Simulation summary

At the PBEsol level, the PtPd₃Ni₂Si₃ (010) surface (Amm2) (10.6 Å thick film) shows a density of states within about 0.2 eV of the Fermi level of 0.319 states/eV per atom. According to HSE06@PBE, the ordered In₀.₇₅Al₀.₂₅P (112̄0) surface (P3m1) (6.1 Å thick film) has a calculated band gap of 1.87 eV. Experimentally, In0.75Al0.25P (alloy, P63mc) has a band gap of 2.05 eV (nanostructure, 300 K, cathodoluminescence). At the PET-OMat-S (machine-learned potential) level, the ordered In₀.₇₅Ga₀.₂₅Bi (001) surface (I4̄2m) (14.7 Å thick film) shows a surface energy of 0.14 J/m². According to revTPSS, As_{Sb}⁰ (site 2 of 2) in ordered GaAs₀.₂₅Sb₀.₇₅ (Amm2) (32-atom simulation cell, with respect to the elemental phases) (remark: doubtful: it includes the strain energy of another functional's geometry) has a formation energy of -0.18 eV.